Calculated properties

Fe2B (I4/mcm) by DFT (PBEsol) → average DOS within approximately ±0.4 eV of the Fermi level 0.873 states/eV per atom, spin polarization around the Fermi energy -4.72 %, largest local magnetic moment (spin contribution) 1.697 μ_B [measured: ordered moment 1.9 μB (tetragonal CuAl2-type, for Fe)]
TaCoNiAl (No. 216), (110) facet, 4.2 Å film by HISS → WF 4.75 eV